Calculated properties

[DFT (PBEsol)] LaAl2Si2 (P-3m1, No. 164), +2% (0001) biaxial strain: volume = 21.7 Å3/atom
[DFT (PBEsol)] Ba2TiPtO6 (Fm-3m, No. 225): volume = 12.6 Å3/atom
[SCAN+rVV10] InAlSe2 (I4/mcm): volume = 25.3 Å3/atom
[DFT (PBEsol)] LuY4 (I4/m, No. 87): volume = 30.1 Å3/atom
[SevenNet-0 (machine-learned potential)] PtCu2In (I-4m2): volume = 15.0 Å3/atom
[r2SCAN meta-GGA] SiGe (R3, No. 146), under 7.5 GPa: volume = 18.1 Å3/atom
[DFT-LDA] VGaCo2 (P4/mmm) (remark: doubtful): volume = 11.2 Å3/atom; vs measured: VGaCo2 (Fm-3m): volume = 12.08 Å³/atom (diffraction)
[rVV10] Sn3O4 (P2_1/c, No. 14): volume = 17.2 Å3/atom
[HSE06 hybrid DFT] MgSc2Ni (P4/mmm): volume = 19.8 Å3/atom
[HSE06+D3(BJ)] Hf4ZrS9Te (P3m1, No. 156): volume = 21.9 Å3/atom
[DFT (PBEsol)] AlBN2 (R3m, No. 160), +1% (0001) biaxial strain: volume = 8.3 Å3/atom
[r2SCAN meta-GGA] Ba2HfZrO6 (P4/mmm, No. 123), -0.8% (001) biaxial strain: volume = 14.5 Å3/atom
[vdW-DF-cx] Mg3Te2S (Cc, No. 9): volume = 30.2 Å3/atom
[r2SCAN meta-GGA] Hf3O (R-3c): volume = 17.1 Å3/atom
[MACE-MPA-0 (machine-learned potential)] AgCuHgSnS4 (I-4, No. 82): volume = 23.6 Å3/atom
[r2SCAN+D3(BJ)] Hf2ZrSSe5 (P3m1, No. 156): volume = 24.8 Å3/atom
[r2SCAN meta-GGA] Ti2NbAl5 (Pmmm, No. 47): volume = 15.9 Å3/atom
[DFT (PBEsol)] Al3AsSb2 (P3m1, No. 156), -0.8% (0001) biaxial strain: volume = 26.8 Å3/atom
[DFT-LDA] Pb2SnSTe2 (P3m1, No. 156): volume = 29.1 Å3/atom
[vdW-DF2] Be2Zn3S4Se (I-4m2, No. 119): volume = 19.5 Å3/atom
[HSEsol] Zr2C (R-3m, No. 166): volume = 16.8 Å3/atom
[DFT-LDA] InAl3P3Sb (P3m1, No. 156): volume = 23.1 Å3/atom
[PET-OMAD-S+D3(BJ) (machine-learned potential)] Cd5S3Te2 (I-4m2, No. 119): volume = 27.3 Å3/atom
[MS1] Mg2B3 (C2/m, No. 12): volume = 13.5 Å3/atom
[rev-vdW-DF2] Pb4Ge3Sn (R3m, No. 160): volume = 35.4 Å3/atom
[r2SCAN meta-GGA] TaNbPd (P4/nmm): volume = 16.9 Å3/atom
[HSE12s] MgNi2AuN (P4/mmm): volume = 12.1 Å3/atom
[GFN1-xTB (tight binding)] B3AlP3As (Amm2, No. 38), under 1.5 GPa: volume = 14.4 Å3/atom
[DFT-LDA] In3BN2SbP (Cm, No. 8): volume = 18.1 Å3/atom
[DFT (PBEsol)] BaSrRu4P4 (Cmmm, No. 65): volume = 18.6 Å3/atom
[r2SCAN+D3(BJ)] Cu2SnCl6 (R3, No. 146): volume = 22.9 Å3/atom
[SOGGA11] NbTiGe (I4/mmm, No. 139): volume = 17.0 Å3/atom